At the PBEsol level, clinoenstatite (MgSiO3) (+3.6% uniaxial strain along [100]) shows a computed direct gap Eg,dir of 4.488 eV. As measured, unstrained MgSiO3 (enstatite, Pbca) has a band gap of 8.8 eV (300 K, normal-incidence specular reflectance). At the HSE06 level, pyrochlore La2Ti2O7 (Fd-3m) shows a computed direct gap Eg,dir of 4.462 eV. As measured, La2Ti2O7 (monoclinic perovskite, P21) has a band gap of 3.8 eV. According to HSE06@PBE, WMoTe4 (Cm) (at 2 GPa) has a computed direct gap Eg,dir of 1.356 eV. According to GW (G0W0 from PBE), CuAu-I AlInAs2 (+0.8% uniaxial strain along [110]) has a computed direct gap Eg,dir of 1.158 eV. According to PBE, Ge3Si3N8 (Cc, no. 9) (+2% biaxial strain in the (100) plane, other dimensions held) has a computed direct gap Eg,dir of 2.807 eV. According to LAK, BaSr2Ti3O9 (P4/mmm) (-1.5% uniaxial strain along [110]) has a computed direct gap Eg,dir of 2.685 eV. At the GW (G0W0 from PBE) level, wurtzite CdTe shows a computed direct gap Eg,dir of 1.528 eV. Experiment gives CdTe (wurtzite, P63mc) a band gap of 1.53 eV (nanostructure, micro-photoluminescence). According to r²SCAN0, Sr2CaF6 (Immm, no. 71) has a computed direct gap Eg,dir of 10.36 eV.